PBEsol predicts that B20 CoSi in P213 (-2% uniaxial strain along [001]) has a density of 6.849 g/cm³, a mean distance to the nearest neighbour of 2.288 Å, a shortest distance from Si to its first shell of neighbours of 2.288 Å, a longest distance from Si to its first shell of neighbours of 2.736 Å and a mean transverse strain of 0.586 %. When unstrained CoSi (P213) is measured, the density is 6.582 g/cm³ (X-ray).
PBEsol gives indium antimonide (InSb) in P6₃/mmc, #194 a density of 7.087 g/cm³, a mean distance to the nearest neighbour of 3.030 Å, a lattice constant a of 4.175 Å, a lattice constant c of 7.343 Å and a shortest distance from In to another atom of 3.030 Å. Experiment gives InSb (zincblende, F-43m) a density of 5.7751 g/cm³ (300 K).
LDA gives gold manganese vanadium oxide (AuMn₂VO₄) in Pmmm, #47 a density of 8.099 g/cm³, a mean distance to the nearest neighbour of 2.001 Å, a lattice constant a of 2.901 Å, a lattice constant b of 3.994 Å, a lattice constant c of 7.462 Å and a mean distance from the V site to its 6 nearest neighbours of 1.961 Å.
PBE gives strontium zirconium tin oxide (Sr₂ZrSnO₆) in I4/m, #87 a density of 5.734 g/cm³, a mean distance to the nearest neighbour of 2.192 Å, a lattice constant a of 5.784 Å, a lattice constant c of 8.330 Å and a mean distance from the Sn site to its 6 nearest neighbours of 2.082 Å.
PBE gives zinc telluride (ZnTe) in P6₄22, #181 a density of 6.017 g/cm³, a mean distance to the nearest neighbour of 2.715 Å, a lattice constant a of 4.346 Å, a lattice constant c of 9.768 Å and a shortest distance from Zn to another atom of 2.715 Å. Experimentally, ZnTe (cubic, F-43m) has a density of 5.636 g/cm³ (single crystal, 298 K).
PBE gives β1-Ni₃Si a density of 7.865 g/cm³, a mean distance to the nearest neighbour of 2.479 Å, a lattice constant a of 3.506 Å and a mean distance from the Si site to its 12 nearest neighbours of 2.479 Å. When it is measured, the density is 7.87 g/cm³ and a = 3.506 Å.
PBE gives indium gallium aluminum sulfide (In₂GaAlS₆) in R3, #146 a density of 4.212 g/cm³, a mean distance to the nearest neighbour of 2.472 Å, a lattice constant a of 6.417 Å and a lattice constant c of 17.20 Å.
PBEsol predicts that Sn₂SeTe in R-3m, #166 has a density of 6.440 g/cm³, a mean distance to the nearest neighbour of 3.026 Å, a lattice constant a of 4.333 Å, a lattice constant c of 21.13 Å and a mean distance from the Sn site to its 6 nearest neighbours of 3.060 Å.
rev-vdW-DF2 gives rhenium niobium telluride (ReNbTe₄) in P3m1, #156 a density of 8.422 g/cm³, a mean distance to the nearest neighbour of 2.759 Å, a lattice constant a of 3.655 Å, a lattice constant c of 13.46 Å and a mean distance from the Nb site to its 6 nearest neighbours of 2.803 Å.
PBEsol gives gallium indium nitride (GaIn₂N₃) in P3m1, #156 a density of 6.691 g/cm³, a mean distance to the nearest neighbour of 2.046 Å, a lattice constant a of 3.410 Å, a lattice constant c of 8.411 Å and a mean distance from the In site to its 4 nearest neighbours of 2.133 Å.
PBE gives Pb2Ru2N3F3 in Fmm2 a density of 6.561 g/cm³ and a lattice constant c of 7.291 Å.
PBEsol gives cobalt nickel silicide (CoNi₃Si₈) in Pm-3m, #221 (-1.5% (001) biaxial strain) a density of 5.035 g/cm³, a mean distance to the nearest neighbour of 2.298 Å, a shortest distance from Ni to its first shell of neighbours of 2.313 Å, a longest distance from Ni to its first shell of neighbours of 2.316 Å and a strain normal to the (001) plane of 1.712 %.
PBEsol gives tungsten carbide (WC) in P6₃mc, #186 a density of 13.04 g/cm³, a mean distance to the nearest neighbour of 2.000 Å, a lattice constant a of 3.122 Å, a lattice constant c of 23.62 Å and a mean distance from the W site to its 4 nearest neighbours of 2.029 Å. When WC (hexagonal, P-6m2) is measured, the density is 15.8 g/cm³ (X-ray density).
PBE predicts that Mo₂Al₂Cu intermetallic in I4mm, #107 has a density of 7.001 g/cm³, a mean distance to the nearest neighbour of 2.674 Å, a lattice constant a of 2.713 Å, a lattice constant c of 19.94 Å and a mean distance from the Al site to its 12 nearest neighbours of 2.751 Å.
r²SCAN gives IrAs in P63/mmc a density of 13.38 g/cm³, a mean distance to the nearest neighbour of 2.557 Å, a lattice constant a of 3.746 Å, a lattice constant c of 5.457 Å and a mean distance from the Ir site to its 8 nearest neighbours of 2.600 Å.
r²SCAN gives CoAuSn₈ intermetallic in C222, #21 a density of 8.443 g/cm³, a mean distance to the nearest neighbour of 2.701 Å, a lattice constant a of 6.451 Å, a lattice constant b of 11.43 Å, a lattice constant c of 6.434 Å and a mean distance from the Co site to its 8 nearest neighbours of 2.683 Å.